Computed values

| compound | space group | theory | mean atomic volume [Å3/atom] | experiment |
|---|---|---|---|---|
| lanthanum molybdenum oxide (La<sub>2</sub>MoO<sub>6</sub>) | Fm-3m | DFT-PBE | 13.2 | La2MoO6 (I-42m): volume 14.85 Å³/atom (diffraction) |
| tantalum platinum boride (Ta<sub>4</sub>PtB<sub>4</sub>) | Immm | DFT-PBE | 11.9 | - |
| Ni-Cu-Al compound NiCuAl<sub>3</sub> | P3m1 | DFT-r2SCAN | 14.0 | - |
| sodium zinc arsenide (Na<sub>11</sub>Zn<sub>4</sub>As<sub>3</sub>) | P-6m2 | DFT-PBE | 25.3 | - |
| Mg₂MnH₇ | Imm2 | DFT-PBEsol | 7.1 | - |
| sodium platinum oxide (Na<sub>2</sub>PtO<sub>2</sub>) | Immm | r2SCAN+rVV10 | 13.3 | volume 13.71 Å³/atom (diffraction) |
| CuClF | P21 | DFT-r2SCAN | 17.1 | - |
| IrSCl<sub>3</sub> | C2 | r2SCAN+rVV10 | 24.4 | - |
| Cs2(BF4)Cl | I4/mcm | DFT-r2SCAN | 22.9 | - |
| thallium indium sulfide (Tl<sub>5</sub>InS<sub>3</sub>) | P3 | r2SCAN+rVV10 | 29.1 | - |
| YSBr | Pmmn | r2SCAN+D4 | 29.7 | - |
| calcium lanthanum manganese oxide (CaLa<sub>8</sub>Mn<sub>7</sub>O<sub>24</sub>) | P-1 | r2SCAN+U | 12.4 | - |
| Eu<sub>8</sub>O<sub>9</sub>Br<sub>2</sub> | P-3m1 | DFT-PBE | 19.0 | - |
| tungsten cobalt boride (WCoB) | Pnma | DFT-r2SCAN | 10.1 | volume 10.20 Å³/atom (diffraction) |
| K4Sb2Br3Cl9 | P-1 | HSEsol | 30.6 | - |
| AgHgSBr | Pmc2<sub>1</sub> | r2SCAN+rVV10 | 26.4 | AgHgSBr (Pmma): volume 26.49 Å³/atom (diffraction) |
| tungsten chloride (WCl<sub>3</sub>) | Pm-3m | r2SCAN+U | 29.7 | - |
| Sr-Fe-Ni compound SrFe<sub>2</sub>Ni<sub>3</sub> | P6/mmm | DFT-r2SCAN | 15.0 | - |
| silver gallium telluride (AgGaTe<sub>2</sub>) | P-4m2 | r2SCAN+rVV10 | 30.2 | AgGaTe2 (I-42d): volume 29.51 Å³/atom (diffraction) |
| thallium calcium iodide (TlCaI<sub>3</sub>) | Cmcm | DFT-PBE | 41.6 | - |
| lanthanum platinum boride (LaPtB) | I4<sub>1</sub>md | DFT-r2SCAN | 18.8 | - |
| BaLuCuTe<sub>2</sub>S | Cmcm | DFT-r2SCAN | 27.4 | - |
| LiCu3Cl4 | C2 | DFT-r2SCAN | 19.3 | - |
| ytterbium gold antimonide (YbAuSb) | P6<sub>3</sub>mc | DFT-r2SCAN | 24.1 | volume 22.87 Å³/atom (diffraction) |
| TlSbO4 | Cmmm | r2SCAN+rVV10 | 13.1 | - |
| Ni6CuBe2 | Immm | DFT-r2SCAN | 10.0 | - |
| Li<sub>3</sub>SiF<sub>7</sub> | R3 | DFT-PBE | 11.2 | - |
| potassium zinc iodide (K<sub>2</sub>ZnI<sub>4</sub>) | P2<sub>1</sub>/m | r2SCAN+rVV10 | 39.9 | - |
| barium manganese chromium fluoride (BaMnCrF<sub>7</sub>) | Imma | DFT-PBE | 17.4 | - |
| sodium scandium zirconium sulfide (NaScZrS<sub>4</sub>) | P2<sub>1</sub>/m | DFT-r2SCAN | 22.8 | - |
| rubidium barium calcium bromide (Rb<sub>2</sub>BaCaBr<sub>6</sub>) | P2<sub>1</sub>/c | r2SCAN+rVV10 | 37.6 | - |
| calcium cobalt boride (CaCo<sub>3</sub>B<sub>2</sub>) | P6/mmm | DFT-r2SCAN | 10.6 | - |